Calculated properties

We ran HSE06@PBE on rhombohedral Cs₂CdSe₂O₆ [R3̄m, no. 166] (+1.5% biaxial strain in the (10-10) plane) and found that its calculated energy gap is 5.6 eV. When trigonal Ga₂AlPAs₂ [P3m1, no. 156] is calculated with r2SCAN meta-GGA (remark: without LO-TO splitting), the highest optical phonon frequency at Γ is 415 cm⁻¹. We ran revPBE+D3(BJ) on orthorhombic GaB₃N₃Sb [Pmm2, no. 25] and found that its DOS within ~0.2 eV of EF is 0.166 states/eV per atom. When orthorhombic MgZn₂O₃ [Imm2, no. 44] is calculated with DFT (PBEsol), the mass per unit volume is 4.744 g cm⁻³, the average nearest-neighbour interatomic distance is 1.969 Å, the cell length a is 3.239 Å, the unit cell dimension b is 9.676 Å, the c-axis length is 4.536 Å and the closest interatomic contact involving zinc is 1.975 Å. When ThNi2P2 [P4/nmm] (+0.75% biaxial strain in the (100) plane) is calculated with DFT-LDA, the calculated energy gap is 0.0 eV. We ran r²SCAN+rVV10 on hexagonal TaSnSe₄ [P6̄m2, no. 187] and found that its DOS within ~0.2 eV of EF is 0.482 states/eV per atom. When trigonal WMoS₄ [P3̄m1, no. 164] is calculated with CHGNet 0.3.0+D3(BJ) (machine-learned potential), the cell volume per atom is 18 Å3/atom. We ran PET-OMat-S (machine-learned potential) on monoclinic ZrTi₂NiSi₄ [Pm, no. 6] and found that its cell volume per atom is 15 Å3/atom. We ran DFT-LDA on hexagonal SrTiN₂ [P6̄m2, no. 187] and found that its DOS within ~0.2 eV of EF is 0.231 states/eV per atom and its average Fermi velocity is 2.320 10⁵ m/s. We ran DFT (PBE) on CuS [P42/mmc] (-1% uniaxial strain along [110]) and found that its DOS within ~0.2 eV of EF is 0.398 states/eV per atom, its average Fermi velocity is 6.138 10⁵ m/s, its E_strained − E_unstrained is 0.066 meV per atom and its σ (uniaxial, tension positive) is -0.090 GPa. As measured, unstrained Cs6OCl4 (R-3c) has a volume of 38.18 Å³/atom (diffraction). When rhombohedral Cs₆OCl₄ [R3̄c, no. 167] (+2% uniaxial strain along [0001]) is calculated with DFT (PBEsol), the cell volume per atom is 38 Å3/atom. When a 2D sheet of WSSe (+1% biaxial strain in its plane) is calculated with GFN1-xTB (tight binding), the average electron effective mass is 0.41 m_e. When tetragonal CsBa₂Br₅ [I4/mcm, no. 140] is calculated with PET-OMAD-S (machine-learned potential), the G_Hill is 8.32 GPa, the VRH Young's modulus is 20.69 GPa, the c11 is 35.00 GPa, the c12 is 13.57 GPa, the c13 is 6.17 GPa and the c33 is 14.27 GPa. We ran DFT (PBEsol) on hexagonal AlV [P6̄m2, no. 187] (+1.5% biaxial strain in the (0001) plane, other dimensions held) and found that its average nearest-neighbour interatomic distance is 2.711 Å, its shortest center-to-vertex distance in the Al coordination polyhedron is 2.711 Å and its distance from aluminum to the furthest atom in its first coordination sphere is 2.771 Å. When tetragonal Lu₃Mn₂O₇ [I4/mmm, no. 139] is calculated with r2SCAN meta-GGA, the largest single-site spin moment (m_max) is 4.040 μB. We ran PET-OMat-S (machine-learned potential) on MnFe2Ni3 [Pmma] (+1.5% uniaxial strain along [001]) and found that its E_strained − E_unstrained is 0.847 meV per atom and its σ (uniaxial, tension positive) is 1.676 GPa. We ran HSE06 hybrid DFT on rhombohedral BiSb₃S₆ [R3m, no. 160] and found that its calculated direct band gap is 0.651 eV. Experiment gives NaAuTe (P63/mmc) a volume of 25.54 Å³/atom (diffraction). We ran PET-OMat-S (machine-learned potential) on hexagonal NaAuTe [P6₃/mmc, no. 194] and found that its cell volume per atom is 28 Å3/atom. We ran r2SCAN meta-GGA on hexagonal BiAlO₃ [P6₃/mmc, no. 194] (on the lattice of LuAlO3) and found that its average electron effective mass is 0.28 m_e. We ran PBE+D3(BJ) on trigonal In₃GaSe₃S [P3m1, no. 156] (+2.4% biaxial strain in the (0001) plane) and found that its E_strained − E_unstrained is 7.708 meV per atom and its average in-plane stress (tensile positive) is 1.748 GPa. When Mn2CoNiSb2 [R3m] (-0.8% biaxial strain in the (11-20) plane) is calculated with DFT (PBE), the lattice strain Δd/d0 of the (112̄0) planes is 0.683 %. We ran DFT (PBEsol) on hexagonal HfB₂ (+3% uniaxial strain along [0001]) and found that its softest optical mode frequency at q = 0 (negative if unstable) is 430.3 cm⁻¹. When monoclinic CdMg₃O₄ [Pm, no. 6] is calculated with MACE-MPA-0 (machine-learned potential) (remark: without LO-TO splitting), the highest optical phonon frequency at Γ is 545 cm⁻¹. We ran DFT-LDA on cubic RhCo [Pm3̄m, no. 221] and found that its cell volume per atom is 12 Å3/atom.